DFT results

Crystal, Space group, experimental value, Theory, Remark, Atomic volume [Å³/atom]
chalcopyrite ZnSiAs2, "I-42d, tetragonal", -, HSEsol, -, 21.1
Pd3Li2B, "P4332, cubic", volume 12.83 Å³/atom (diffraction), RPBE, -, 13.6
AuRbCl4, "C2/c, monoclinic", volume 29.33 Å³/atom (diffraction), optB86b-vdW, -, 28.4
Ti2Na2Sb2O, "I4/mmm, tetragonal", volume 20.40 Å³/atom (diffraction), MS2, -, 20.3
cubic Cr2NiO4, -, "volume 10.24 Å³/atom (302 K, diffraction)", r2SCAN meta-GGA, -, 10.2
YbFe2O4, R-3m, volume 12.33 Å³/atom (diffraction), HSE06+D3, D3 may have made this false, 12.1
Ni3B, "Pnma, orthorhombic", "volume 9.48 Å³/atom (293 K, diffraction)", PBE0, -, 9.1
Tl2Te, "C2/c, monoclinic", "volume 32.68 Å³/atom (293 K, diffraction)", r2SCANh, -, 34.9
SnGa2GeS6, "Fdd2, orthorhombic", "volume 23.79 Å³/atom (298 K, diffraction)", DFT-LDA, -, 22.3
MnV2O4, Fd-3m, volume 11.04 Å³/atom (diffraction), DFT-LDA, -, 9.7
1T-ZrSe2, P-3m1, -, optB88-vdW, -, 25.8
FeOCl, "Pmmn, orthorhombic", volume 16.47 Å³/atom (diffraction), DFT-LDA, -, 13.2